[PBEsol] cubic gallium phosphide: lattice constant a = 5.435 Å, density = 4.165 g/cm³, mean distance to the nearest neighbour = 2.354 Å, shortest distance from Ga to another atom = 2.354 Å; vs measured: a = 5.45 Å (300 K), density 4130 kg/m³ (cubic -43m)
[r2SCAN] Zn3CdS2Te2 [Cmm2]: calculated smallest direct gap = 1.164 eV
[PBE+D3] lead tin oxide (PbSnO2) [P4mm], -2% uniaxial strain along [001]: hole mass (harmonic mean over directions) = 2.055 m_e, energy relative to the unstrained cell = 0.587 meV/atom, uniaxial stress, positive in tension = -0.513 GPa
[PET-MAD-S 1.6+D3(BJ) (machine-learned potential)] antifluorite potassium selenide [Fm-3m] (remark: without LO-TO splitting): highest zone-center phonon frequency = 130 cm-1
[r2SCAN] manganese bismuth selenide (MnBi2Se4) [C2/m]: largest spin moment on one atom = 4.357 μB; vs measured: ordered moment 3.45 μB (single crystal, for Mn, 4.2 K, single-crystal neutron diffraction)
[PBE] MnFe3 [P-6m2] (remark: doubtful: it includes the strain energy of another functional's geometry): energy relative to the Cmmm structure = 111.0 meV/atom
[PBEsol] Sr4RhTaO8 [C2/m], +4.5% shear strain between [100] and [010]: energy relative to the unstrained cell = 5.265 meV/atom, shear stress = 2.692 GPa
[PBEsol] scandium copper gallium oxide (ScCu2GaO4) [P-3m1], -3% biaxial strain in the (0001) plane: volume = 11.3 Å³/atom
[PET-OMat-S (machine-learned potential)] tin silicide (SnSi3) [P-4m2], -3% biaxial strain in the (001) plane: lowest optical phonon at the zone centre (negative if imaginary) = 91.28 cm⁻¹
[HSEsol] ZrSiC2 [P63mc], -1.2% biaxial strain in the (0001) plane: calculated smallest direct gap = 1.483 eV
[r2SCAN] gallium indium nitride (GaInN2) [P-4m2], at 1.5 GPa: lattice constant a = 3.330 Å, lattice constant c = 4.779 Å, density = 6.662 g/cm³, mean distance to the nearest neighbour = 2.010 Å, mean distance from the N site to its 4 nearest neighbours = 2.052 Å
[PBE] Sb2GaP3 [P-6m2]: formation energy = 0.21 eV/atom
[HSE06@PBE] lead aluminum niobium oxide (Pb2AlNbO6) [Pmm2]: calculated smallest direct gap = 2.714 eV
[GFN1-xTB (tight binding)] Zr2WMoS8 [P3m1], +0.75% uniaxial strain along [1-100] (remark: doubtful: it relaxed to a cell whose proportions differ from the given one's by over 8%): volume = 19.3 Å³/atom
[MACE-MPA-0 (machine-learned potential)] L12 Ir3Hf: longitudinal speed of sound in a polycrystal = 4.868 km/s, transverse speed of sound in a polycrystal = 2.761 km/s, elastic Debye temperature = 365.2 K
[PBEsol] intermetallic Ti2CoCu [P4/mmm], +6.75% shear strain between [100] and [001] (remark: doubtful): net magnetic moment = 0.08 μB/atom
[CHGNet 0.3.0+D3(BJ) (machine-learned potential)] SnSi3O8 [C2] (remark: without LO-TO splitting): highest zone-center phonon frequency = 1061 cm-1
[PBE+U] FeYGeO5 [P1]: lattice constant a = 7.036 Å, lattice constant b = 7.107 Å, lattice constant c = 7.126 Å
[PET-MAD-S 1.6 (machine-learned potential)] scandium aluminum nitride (ScAlN2) [P4/mmm] (remark: without LO-TO splitting): highest zone-center phonon frequency = 651 cm-1
[PBEsol] strontium hafnium tin oxide (Sr2HfSnO6) [I4/m], on the lattice of Sr2RuSnO6: mean distance to the nearest neighbour = 2.125 Å, mean distance from the Hf site to its 6 nearest neighbours = 2.030 Å
[PET-MAD-S 1.6 (machine-learned potential)] intermetallic Au2CuInSn4 [Pmn21] (remark: without LO-TO splitting): highest zone-center phonon frequency = 194 cm-1
[PBE] strontium copper indium oxide (Sr2Cu3InO7) [Pmmm], +2% uniaxial strain along [001]: volume = 12.8 Å³/atom
[r2SCAN] 51R-silicon carbide: formation energy = -0.36 eV/atom; vs measured: SiC (cubic, beta, F-43m): formation enthalpy -65.3 kJ/mol (298.15 K)
[r2SCAN] HfZrTi2O8 [C222]: calculated smallest direct gap = 2.699 eV